{"compound": "rock-salt ScSe", "system": "Ge-on-Sc substitution, substitution level 1/16", "method": "r2SCAN meta-GGA", "electronic density of states near the Fermi level (within about 0.4 eV) [states/eV per atom]": 0.590}
{"compound": "Al3 Ga2 Ru1 Sc3", "space_group": "P31m", "system": "neutral H interstitial, 27-atom simulation cell", "method": "r2SCAN meta-GGA", "electronic density of states near the Fermi level (within about 0.4 eV) [states/eV per atom]": 0.425}
{"compound": "TaNbC2", "space_group": "R-3m", "system": "neutral Ta-on-Nb antisite, 32-atom cell", "method": "DFT (PBEsol)", "electronic density of states near the Fermi level (within about 0.4 eV) [states/eV per atom]": 0.333}
{"compound": "hexagonal TaSi2", "method": "DFT (PBEsol)", "electronic density of states near the Fermi level (within about 0.4 eV) [states/eV per atom]": 0.301, "G_VRH [GPa]": 149.8, "VRH Young's modulus [GPa]": 358.7, "second-order elastic constant C11 [GPa]": 380.1, "second-order elastic constant C12 [GPa]": 87.55, "second-order elastic constant C13 [GPa]": 91.22, "measured": "shear modulus 151 GPa (295 K, resonant ultrasound spectroscopy), Young's modulus 357 GPa, C11 375.3 GPa (resonant ultrasound spectroscopy), C12 78.4 GPa (resonant ultrasound spectroscopy), C13 90.1 GPa (resonant ultrasound spectroscopy)"}
{"compound": "Ir", "method": "optB88-vdW", "electronic density of states near the Fermi level (within about 0.4 eV) [states/eV per atom]": 0.946}
{"compound": "Pd4 Pt1 Se8", "space_group": "R-3m", "system": "neutral Pt vacancy, 52-atom simulation cell", "method": "HSE06 hybrid DFT", "remark": "doubtful", "electronic density of states near the Fermi level (within about 0.4 eV) [states/eV per atom]": 0.236}
{"compound": "C1 Hf1 N2 Nb2", "space_group": "I4mm", "method": "r2SCAN meta-GGA", "electronic density of states near the Fermi level (within about 0.4 eV) [states/eV per atom]": 0.277}
{"compound": "Ca2RhPd3Ge4", "space_group": "P-4m2", "method": "vdW-DF3-opt1", "electronic density of states near the Fermi level (within about 0.4 eV) [states/eV per atom]": 0.450, "G_VRH [GPa]": 35.67, "VRH Young's modulus [GPa]": 96.54, "second-order elastic constant C11 [GPa]": 143.0, "second-order elastic constant C12 [GPa]": 74.33, "second-order elastic constant C13 [GPa]": 101.7}
{"compound": "MnGa", "space_group": "R-3m", "system": "Pb substituting for Ga (site 2 of 3), 1 in 13", "method": "HSE12s", "electronic density of states near the Fermi level (within about 0.4 eV) [states/eV per atom]": 0.415, "spin polarisation of the electronic states near the Fermi level [%]": -25.85, "maximum local spin moment [μB]": 4.103}
{"compound": "C4 Cr1 Nb1 Ta2", "space_group": "R3m", "method": "DFT-LDA", "electronic density of states near the Fermi level (within about 0.4 eV) [states/eV per atom]": 0.453, "spin polarisation of the electronic states near the Fermi level [%]": 19.32, "maximum local spin moment [μB]": 1.783}
{"compound": "Al8 As1 Ga24 N27 P4", "space_group": "P3m1", "method": "DFT-LDA", "electronic density of states near the Fermi level (within about 0.4 eV) [states/eV per atom]": 0.047}
{"compound": "bcc V", "system": "Pt on a lattice site, x_Pt = 6.25%", "method": "r2SCAN meta-GGA", "electronic density of states near the Fermi level (within about 0.4 eV) [states/eV per atom]": 1.312}
{"compound": "Ca1 N1 Ni1", "space_group": "P4_2/mmc", "system": "Pd-on-Ni substitution, x_Pd = 25%", "method": "r2SCAN+rVV10", "electronic density of states near the Fermi level (within about 0.4 eV) [states/eV per atom]": 0.468}
{"compound": "Sc3Ir2NiSn3", "space_group": "P-62m", "system": "In substituting for Sn, 16.7% In", "method": "r2SCAN+rVV10", "electronic density of states near the Fermi level (within about 0.4 eV) [states/eV per atom]": 0.377}
{"compound": "Hf2 S1", "space_group": "P6_3/mmc", "system": "Ga-on-Hf substitution, substitution level 1/16", "method": "HSE06 hybrid DFT", "electronic density of states near the Fermi level (within about 0.4 eV) [states/eV per atom]": 0.282}
{"compound": "Au2 Cu3 In1 Sn6", "space_group": "R-3", "method": "HSE06 hybrid DFT", "electronic density of states near the Fermi level (within about 0.4 eV) [states/eV per atom]": 0.329}
{"compound": "Ir5 Rh1", "space_group": "Amm2", "method": "r2SCAN meta-GGA", "electronic density of states near the Fermi level (within about 0.4 eV) [states/eV per atom]": 1.219}
{"compound": "Ag3 Au5 Ca2 P4", "space_group": "Pm", "method": "DFT (PBEsol)", "electronic density of states near the Fermi level (within about 0.4 eV) [states/eV per atom]": 0.197}
{"compound": "5H-CaAlSi", "system": "Sn-on-Si substitution (site 3 of 3), substitution level 1/20", "method": "HISS", "electronic density of states near the Fermi level (within about 0.4 eV) [states/eV per atom]": 0.235}
{"compound": "NbIrNi4", "space_group": "F-43m", "system": "neutral Nb vacancy, 24-atom cell", "method": "HSE06 hybrid DFT", "electronic density of states near the Fermi level (within about 0.4 eV) [states/eV per atom]": 0.557, "spin polarisation of the electronic states near the Fermi level [%]": -28.65, "cell spin magnetic moment [μB]": 11.14, "maximum local spin moment [μB]": 0.759}
{"compound": "Nb14 Sn1 Zn1", "space_group": "P4/mmm", "system": "neutral Nb vacancy (site 5 of 5), 32-atom simulation cell", "method": "HSE12s", "electronic density of states near the Fermi level (within about 0.4 eV) [states/eV per atom]": 0.878}
{"compound": "YAg2Si2", "space_group": "I4/mmm", "system": "neutral N interstitial, 25-atom cell", "method": "optB88-vdW", "electronic density of states near the Fermi level (within about 0.4 eV) [states/eV per atom]": 0.249}
{"compound": "Cu1 Fe2 S3", "space_group": "Pnma", "system": "neutral H interstitial, 24-atom simulation cell", "method": "r2SCAN meta-GGA", "remark": "doubtful: the cells may be in different spin or electronic states, so their differences needn't come from the stated change", "electronic density of states near the Fermi level (within about 0.4 eV) [states/eV per atom]": 0.519}
{"compound": "ZrTa2N4", "space_group": "Cmcm", "system": "neutral N vacancy (next to 2 Ta and 2 Zr), 42-atom cell", "method": "DFT (PBEsol)", "electronic density of states near the Fermi level (within about 0.4 eV) [states/eV per atom]": 0.350}